1. monoclinic Al2B3P5 (space group Cm, No. 8), (010) surface, 5.1 Å thick: HSE06@PBE E_vac − E_VBM 5.46 eV
2. GeAs, 2D sheet: r²SCAN conduction band minimum below the vacuum level 3.69 eV
3. MgCd3O4 (space group Cm): HSE06 computed lowest direct band-gap energy E_dir 1.669 eV
4. orthorhombic Cs2Pd3Se4 (cesium palladium selenide) (space group Fmmm, No. 69): MACE-MPA-0 (machine-learned potential) volume per atom 30.2 Å³ per atom
5. NiAs, (11-20) film, about 7 Å thick: PBE DOS near EF (about ±0.2 eV) 0.605 states/eV per atom
6. hexagonal TiNbN2 (titanium niobium nitride) (space group P-6m2, No. 187), (11-20) surface, 4.4 Å thick: PBEsol avg. NN distance rNN 2.026 Å, z_max − z_min of the slab's atomic positions 2.775 Å, closest atom–atom distance 1.954 Å
7. Cd2Zn2S3Se (space group P3m1), P substituting for S (next to 3 Cd and 1 Zn), 16.7% P: r²SCAN computed width of the largest electronic gap close to EF 0.639 eV, computed energy separation between the highest filled and lowest empty states 0.000 eV
8. rhombohedral C (space group R-3m, No. 166), 2D sheet, 3 layers thick: HSE06 (remark: doubtful) electron work function 4.34 eV; vs experiment: C (graphene, P63/mmc): work function 4.39 eV (monolayer, threshold X-PEEM)